Computed values

GGA-PBEsol run on Ir2 Mg1 Sn2 (space group P-3m1) finished: heat of formation = -0.31 eV atom⁻¹
r²SCAN+D3(BJ) run on Nb2 Pt1 S4 Se2 (space group C2/m), free-standing 2D crystal, 1 layer finished: heat of formation = -0.89 eV atom⁻¹
PBEsol+SOC run on Rh3NiZn4 (space group P4/mmm) finished: electronic DOS in a window of about ±0.4 eV centered on the Fermi energy = 0.707 states/eV per atom
SevenNet-0 (machine-learned potential) run on Fe1 Ga4 Rh5 (space group P4/mmm) finished: V/N = 14.0 Å^3/atom
rVV10 run on P2S7 (space group P-1), neutral P vacancy (site 1 of 2), 36-atom cell, P-rich finished: formation energy E_f = 1.76 eV
r²SCAN+D3(BJ)-ATM+SOC run on Ca2AuGa (space group Amm2), (110) surface, 9.1 Å film finished: workfunction = 3.18 eV
r²SCAN run on Ag1 Pt1(010) surface (space group Pmmn), 7.1 Å film finished: electronic DOS in a window of about ±0.2 eV centered on the Fermi energy = 0.559 states/eV per atom
HISS run on V15Ru (space group Pm-3m), neutral V vacancy (site 3 of 4), 32-atom cell finished: electronic DOS in a window of about ±0.4 eV centered on the Fermi energy = 0.980 states/eV per atom
HSE06 run on CdP2 (space group Pna21), Al substituting for P (site 2 of 2), 1 in 16 finished: theoretical largest E_g near the Fermi energy = 0.994 eV, theoretical gap between the highest occupied and lowest unoccupied levels = 0.994 eV; vs lab value: undoped CdP2 (P43212): band gap 2.06 eV (single crystal, 300 K)
HSE03 run on Al3 Ni2 Pd1(110) surface (space group P4/mmm), 4.1 Å film finished: workfunction = 4.80 eV
HSE06 run on LiTiSi2O6 pyroxene(001) surface, 5.0 Å film finished: largest local magnetic moment (spin contribution) = 0.138 μB
GGA-PBEsol run on S4 Ta3(0001) surface (space group P63/m), 5.0 Å film finished: γ_surf = 1.23 J m-2
r²SCAN run on Ga1 Ge1 Mn1 (space group P4/nmm), Sn_Ge, 1 in 8 finished: ΔE_sub = 0.35 eV
HSE06 run on Ge3 Ti5 (space group P-31m), Sn_Ge, 1 in 18 finished: ΔE_sub = 1.29 eV
OFR2 run on Ge4 Ni1 Pt1 Zr2 (space group Pm), Ga_Ge (next to 2 Ni and 1 Pt), 1 in 16 finished: electronic DOS in a window of about ±0.4 eV centered on the Fermi energy = 0.416 states/eV per atom
PET-OMat-S (machine-learned potential) run on Hf1 Pt7 (space group I4/mmm) finished: wavenumber of the lowest-lying optical phonon at the Brillouin zone centre (negative if imaginary) = 76.78 cm-1
PET-OMat-S (machine-learned potential) run on Ca1 Mo2 O8 Sr1 (space group I-4) finished: v_t (polycrystal) = 2.659 km s⁻¹, Debye characteristic temperature from elastic data = 364.4 K
M11 run on Ag3PSe4 (space group Pmn21), Bi substituting for P, 1 in 4 finished: theoretical gap between the highest occupied and lowest unoccupied levels = 4.385 eV
HSE06 run on Mn2 S1 Se2 (space group R-3m), free-standing 2D crystal, 2 layers (remark: doubtful) finished: workfunction = 5.88 eV
r²SCAN+rVV10 run on chromium difluoride dioxide (space group P21/c), vanadium substituting for Cr, 1 in 8 (remark: doubtful: this method may have relaxed the cell to another structure than the given one) finished: ΔE_sub = -0.74 eV
GAM run on Ge4 Si1 Sn1(010) surface (space group Cm), 4.1 Å film, hydrogen-capped (remark: doubtful: it includes the strain energy of another functional's geometry) finished: γ (relative to bulk and molecular H2) = 0.246 J m-2
optPBE-vdW run on Al2 C4 Ta5 Zr1 (space group P-3m1), Ti_Ta (site 3 of 3), 1 in 20 finished: electronic DOS in a window of about ±0.4 eV centered on the Fermi energy = 0.285 states/eV per atom
GGA-PBEsol run on Ge6 Nb2 Ta1 (space group C222) finished: electronic DOS in a window of about ±0.4 eV centered on the Fermi energy = 0.346 states/eV per atom
rVV10 run on alpha-GeSe (space group Pnma), Mn substituting for Ge, 1 in 16 finished: total spin moment per cell = 5 μB, largest local magnetic moment (spin contribution) = 4.219 μB